crystal  space group  case  method  remark  result  experiment
trigonal GaB₂N₂P  P3m1, No. 156  -  PBEsol  without LO-TO splitting  highest phonon wavenumber at q = 0 (without LO–TO splitting) 993 1/cm  -
L12 TiPd₃  -  -  PBEsol  -  V/N 14.4 Å³/atom  volume = 13.94 Å³/atom (diffraction)
hexagonal ordered In₀.₅Ga₀.₅Se  P6̄m2, No. 187  -  MACE-MPA-0+D3(BJ) (machine-learned potential)  without LO-TO splitting  highest phonon wavenumber at q = 0 (without LO–TO splitting) 279 1/cm  -
hexagonal TaTiN₂  P6̄, No. 174  -  PET-OMat-S (machine-learned potential)  -  formation energy from the elements -1.35 eV/atom  -
ferberite (FeWO4)  P2/c  +0.75% shear strain between [100] and [010]  MACE-MPA-0 (machine-learned potential)  -  strain-induced change in total energy 0.058 meV atom⁻¹; σ_shear 0.199 GPa  -
tetragonal ordered AlP₀.₂As₀.₈  I4̄, No. 82  biaxial ε∥ = -4.5%, (001) plane  GFN1-xTB (tight binding)  -  strain-induced change in total energy 26.52 meV atom⁻¹; average of the two in-plane principal stresses (tension taken as positive) -4.696 GPa  -
zinc-blende CuCl  F-43m  +3% uniaxial strain along [110]  PET-OMAD-S+D3(BJ) (machine-learned potential)  without LO-TO splitting  highest phonon wavenumber at q = 0 (without LO–TO splitting) 202 1/cm  unstrained CuCl (F-43m): highest zone-centre phonon = 173 cm⁻¹ (single crystal, 80 K, Raman)
In5Cl9  R-3c  -1.2% biaxial strain in the (0001) plane  PBEsol  doubtful: the k-points may have missed a band edge, or a crossing of bands  calculated energy band gap 2.68 eV  -
orthorhombic SnGeSi  Imm2, No. 44  uniaxially strained by +2% along [100]  LAK  -  V/N 27.1 Å³/atom  -
trigonal Ir₂Ag₃Cu₁₁  P3m1, No. 156  -  PW91  -  DOS near EF (about ±0.4 eV) 0.438 states/eV per atom  -
monoclinic PtPdNi₂Si₄  Pm, No. 6  -  PET-OMat-S (machine-learned potential)  -  V/N 13.7 Å³/atom  -
HfZrI4Cl4  P2  -  SevenNet-l3i5+D3(BJ) (machine-learned potential)  without LO-TO splitting  highest phonon wavenumber at q = 0 (without LO–TO splitting) 354 1/cm  -
hexagonal NiAg  P6̄m2, No. 187  -  PET-OMat-S (machine-learned potential)  -  wavenumber of the lowest-lying optical phonon at the Brillouin zone centre (negative if imaginary) 97.12 1/cm  -
YLuO3  R-3c  -  r2SCAN  -  me* 0.49 m_0  -
B1-MoN  Fm-3m  -  PBEsol  -  V/N 9.9 Å³/atom  MoN (P63mc): volume = 10.01 Å³/atom (diffraction)
orthorhombic InScAl₂N₄  Pmm2, No. 25  -  PET-MAD-S 1.6 (machine-learned potential)  -  V/N 11.8 Å³/atom  -
Mn6IrPd  P-6m2  -  PBE  -  DOS near EF (about ±0.2 eV) 0.768 states/eV per atom  -
cubic CuSe₂  Pa3̄, No. 205  -  r2SCAN  -  calculated energy band gap 0.00 eV  band gap = 0 eV (a metal, no gap)
CaSrSn2Se6  Fm-3m  -  SevenNet-l3i5 (machine-learned potential)  -  V/N 29.4 Å³/atom  -
cubic RbSrLaTeO₆  F4̄3m, No. 216  -  PBE  -  density 5.517 g/cc; a 8.639 Å  -
rhombohedral ordered ZnS₀.₅Se₀.₅  R3m, No. 160  -  LDA  -  density 4.982 g/cc; average nearest-neighbor distance 2.326 Å; a 3.847 Å; unit-cell parameter c 18.87 Å; average nearest-neighbor distance at the 4-coordinate Zn site 2.357 Å  -
tetragonal La₂Ni₂In  P4/mbm, No. 127  -  PBE  -  a 7.671 Å; unit-cell parameter c 3.882 Å; density 7.415 g/cc; average nearest-neighbor distance 2.826 Å  a = 7.645, c = 3.891 Å (tetragonal Mo2FeB2 type, single crystal, powder XRD)
3C-SiC  F-43m  +2% biaxial strain in the (001) plane  HSE06@PBE  -  calculated energy band gap 1.92 eV  unstrained SiC (β (cubic, diamond-type), F-43m): band gap = 2.2 eV
trigonal ordered Mg₀.₂₅Zn₀.₇₅O  P3m1, No. 156  biaxial ε∥ = -0.75%, (101̄0) plane  PBE  -  harmonic mean of the directional hole effective masses 0.808 m_0; strain-induced change in total energy 0.852 meV atom⁻¹; average of the two in-plane principal stresses (tension taken as positive) -1.312 GPa  -
orthorhombic IrPdSi₂  Pmn2₁, No. 31  -  r2SCAN  -  DOS near EF (about ±0.2 eV) 0.156 states/eV per atom  -
cubic BaNbO₃  -  uniaxially strained by +1.5% along [110]  PBEsol  -  calculated energy band gap 0.00 eV  -
monoclinic CsLuS₂O₈  C2/m, No. 12  under biaxial strain of +1.5% in the (100) plane, other dimensions fixed  PBE  -  average nearest-neighbor distance 1.697 Å; minimum distance from Cs to its nearest neighbors 3.365 Å; maximum first-shell bond length around cesium 3.691 Å  -
rhombohedral Li₂TaNbO₆  R3, No. 146  R3-type order, 100% pairs of dissimilar atoms  RPBE  -  calculated energy band gap 3.33 eV  -
thenardite (Na2SO4)  Fddd  +4.5% biaxial strain in the (001) plane, other dimensions held  RPBE  -  me* 0.54 m_0  -
orthorhombic CoFeNi₆  Cmmm, No. 65  -  SevenNet-0 (machine-learned potential)  -  wavenumber of the lowest-lying optical phonon at the Brillouin zone centre (negative if imaginary) 123.8 1/cm  -
zinc-blende InN  -  uniaxially strained by -1% along [111]  LDA  -  strain-induced change in total energy 0.970 meV atom⁻¹; stress along the uniaxial loading direction (positive for tension) -2.038 GPa  -
rhombohedral ErCo₁₂B₆  R3̄m, No. 166  -  PBE  -  formation energy from the elements -0.35 eV/atom  -